Computed values

Pt3Se4Te2 (space group #8), at 1.5 GPa / r²SCAN+D3(BJ) / V/N 21.3 Å³/atom
Na2SeO4 (space group #63), -0.75% uniaxial strain along [010] / DFT (PBEsol) / V/N 13.9 Å³/atom; vs lab value: unstrained Na2SeO4 (Fddd): volume 13.94 Å³/atom (diffraction)
KMg4PAs2 (space group #123), at 3 GPa / DFT (PBEsol) / V/N 22.2 Å³/atom
ZrNH (space group P4/nmm) / SevenNet-l3i5 (machine-learned potential) / V/N 11.9 Å³/atom